When FeNiSi (Pnma) (double counting: fixed, bands: r2scan, kelvin: 600) is calculated with r2SCAN+DMFT at 600 K with a fixed double counting, paramagnetic, the PM-state E_gap (DMFT) is 0.0 eV, the largest PM-state long-lived site magnetic moment along one axis calculated with DMFT is 0.73 μ_B and the largest unscreened (instantaneous) local moment along one axis within DMFT is 1.82 μ_B.
When TlSrF5 (C2/c) is calculated with HSE06, the calculated minimum direct energy gap is 4.94 eV.
When CdZn4Se5 (I-4m2) is calculated with r2SCAN+rVV10, the net magnetic moment μ is 0.0 μB per atom.
We ran HSE06 on monazite-type CaO4Se and found that its calculated minimum direct energy gap is 5.85 eV.
When GeI2Br2 (C2/c) is calculated with r2SCAN+rVV10, the shear modulus is 5 GPa and the modulus of elasticity is 13 GPa.
When InPS4 (I-4) is calculated with HSE06, the calculated Eg is 3.5 eV. Measurements on InPS4 (I-4) find a band gap of 3.44 eV.
We ran AFQMC on cohesion (with the RPA's size correction) on AsBePSi (Cc) and found that its AFQMC cohesive energy is 4.06 eV per atom and its ratio of the correlation contribution to the total cohesive energy is 41 %.
We ran r2SCAN on Fe13Ti7O30 (P1) and found that its net magnetic moment μ is 0.0 μB per atom.
We ran diffusion Monte Carlo on cohesion (with LDA's fixed nodes, against r2SCAN) on phase III Na2O4S and found that its DMC correction to the cohesive energy is -0.04 eV per atom.
When BaI2 (Fm-3m) is calculated with r2SCAN, the net magnetic moment μ is 0.0 μB per atom.
We ran r2SCAN on CuS10Ti5 (P-1) and found that its compression modulus is 57 GPa.
We ran r2SCAN+U with independent particles and r2SCAN+U's gap on monoclinic O3V2 (gap: own, wavelength: 589, thickness: 500) and found that its polarization anisotropy of the absorption onset is 0.27 eV, its absorption coefficient at 589 nm is 13.30 per μm, its maximum theoretical power conversion efficiency (PCE) of a solar absorber layer 500 nm thick is 23.1 % and its IPA optical dielectric constant is 7.65.